At the PBE level, Li16Nb2N8O (R-3, No. 148) (+1.6% biaxial strain parallel to (0001)) shows a mean electron mass of 1.02 electron masses.
At the PBEsol level, HfZrVN3 (Imm2, No. 44) shows a longest distance from N to its first shell of neighbours of 2.277 Å.
According to PBE, Ti4AlN3 (P63/mmc) has a lowest optical phonon at the zone centre (negative if imaginary) of 67.23 cm⁻¹.
At the HSE06 level, W3VS5Se3 (P3m1, No. 156) shows a largest spin moment on one atom of 1.183 μB.
As measured, ZrO2 (phase not stated) has a formation enthalpy of -1097 kJ/mol, or -3.79 eV/atom (298 K). At the PBE level, ZrO2 (Pca21, No. 29) (remark: doubtful: it includes the strain energy of another functional's geometry) shows an energy of formation of -3.40 eV per atom.
Experiment gives HfO2 (P21/c) a band gap of 6.0 eV (monoclinic, approximate). According to GW (G₀W₀@PBE), monoclinic HfO2 (P21/c, No. 14) has a computed band gap of 5.64 eV.
As measured, CdS (P63mc) has a volume of 25.12 Å³/atom (diffraction). At the PBEsol level, wurtzite CdS (P63mc, No. 186) shows a volume of 24.7 Å³ per atom.
As measured, Te (P3121) has a highest zone-centre phonon of 140 cm⁻¹ (trigonal, 300 K, Raman scattering). At the LDA level, trigonal Te (P3121, No. 152) (remark: without LO-TO splitting) shows a top optical phonon of 124 cm⁻¹.
At the PET-OMat-S (machine-learned potential) level, Zr4CdAlC2 (P-6m2) shows an energy of formation of -0.65 eV per atom.
According to rSCAN, HfZr2TiO8 (P2/m, No. 10) (remark: doubtful) has a hole mass (harmonic mean over directions) of 0.665 m_e.
At the PBE+U+D3(BJ)-ATM level, ordered Mg0.5Zn0.5O (R-3m, No. 166) (uniaxial [0001] strain of -0.75%) shows a static permittivity of 16.2.
At the PBEsol level, Fe3Co2 (Fmmm, No. 69) (+1% biaxial strain parallel to (100)) shows a density of states within about 0.2 eV of the Fermi level of 1.156 states/eV per atom, a spin polarisation near the Fermi level of -37.07 %, a largest spin moment on one atom of 2.412 μB, an energy relative to the unstrained cell of 1.342 meV/atom and a mean in-plane stress, positive in tension of 2.229 GPa.